Computed values

crystal	space group	case	theory	remark	result	observed
beta-cristobalite AlPO₄	-	-	HSE06	-	lowest zone-centre optic mode frequency (negative when imaginary) -78.23 cm-1	-
Zn₂MgSSe₂	P3m1	-	TASK	-	calculated band gap 1.12 eV	-
MgHgGe2P4	I-4	-	DSH	-	calculated band gap 1.83 eV	-
Mg5PdAl	P4/mmm	-	PBEsol	without LO-TO splitting	top zone-centre optical mode 281 cm-1	-
ordered GaAs₀.₂Sb₀.₈	Imm2	-	PET-OMAD-S+D3(BJ) (machine-learned potential)	-	lowest zone-centre optic mode frequency (negative when imaginary) 44.46 cm-1; directionally averaged lattice thermal conductivity κL at 300 K 15.28 W/m-K; mean κ_lat of the monoisotopic crystal at T = 300 K 15.50 W/m-K	-
GaB₃N₄	Pm	-	r2SCAN	-	atomic volume 7.8 Å3/atom	-
ZnPt₂TiLa	I4̄m2	(100) plane strained biaxially by +1.5%	SevenNet-l3i5 (machine-learned potential)	-	E(ε) − E(0) 1.931 meV per atom; mean in-plane normal stress in the tension-positive convention 1.025 GPa	-
orthorhombic CsPbBr3	Pnma	+1.6% uniaxial strain along [010]	r2SCAN	-	longest Cs bond length in the first coordination shell 3.892 angstrom; average transverse strain -0.571 %	-
Mg5Zn2O7	I4/mmm	-	PBEsol	-	effective mass of electrons 0.30 m_e	-
AuMgP	P4/nmm	-	WC	doubtful: it includes the strain energy of another functional's geometry	heat of formation -0.27 eV per atom	-
Zr4Ta4HgAu3	I4mm	-	PBEsol	-	electronic density of states near the Fermi level (within about 0.4 eV) 0.829 states/eV per atom; shear modulus (VRH average) 57.91 GPa; polycrystalline Young's modulus (Hill) 154.8 GPa; elastic tensor component C11 248.0 GPa; elastic tensor component C12 89.77 GPa; elastic tensor component C13 130.5 GPa	-
α-cristobalite SiO₂	P4₁2₁2	(100) plane strained biaxially by +1%	HSE06	-	atomic volume 15.5 Å3/atom	unstrained SiO2 (P41212): volume 14.27 Å³/atom (296 K, diffraction)
SnTaSi₂CGe₃	Cm	-	PBEsol	-	Debye temperature from elastic constants 255.6 K	-
Al₂ZnNiBa	I4mm	-	PET-OMat-S (machine-learned potential)	-	lowest zone-centre optic mode frequency (negative when imaginary) 96.71 cm-1	-
Ag₃Pt	Pm3̄m	at 4 gigapascals	HSE06	-	lowest zone-centre optic mode frequency (negative when imaginary) 118.4 cm-1	-
AuPtRhY	Pmmm	-	PBEsol	without LO-TO splitting	top zone-centre optical mode 200 cm-1	-